Simulation summary

Calculations on Al2GaN3 (space group #71) (biaxially strained by +2% in the (001) plane) with DFT (PBE) (remark: without LO-TO splitting) yield a highest zone-center phonon of 611 cm⁻¹. Calculations on KPb2PCl2 (space group P-6m2) (at 4 GPa) with PBE+D3(BJ) (remark: without LO-TO splitting) yield a highest zone-center phonon of 265 cm⁻¹. Calculations on ZnSe (space group Fm-3m) with PBE+D3(BJ) (remark: without LO-TO splitting) yield a highest zone-center phonon of 86 cm⁻¹. In experiments on ZnSe (zinc blende, F-43m), the highest zone-centre phonon is 205 cm⁻¹ (powder, 300 K, Raman scattering). Calculations on PtGeAs (space group #216) with DFT-LDA (remark: without LO-TO splitting) yield a highest zone-center phonon of 167 cm⁻¹.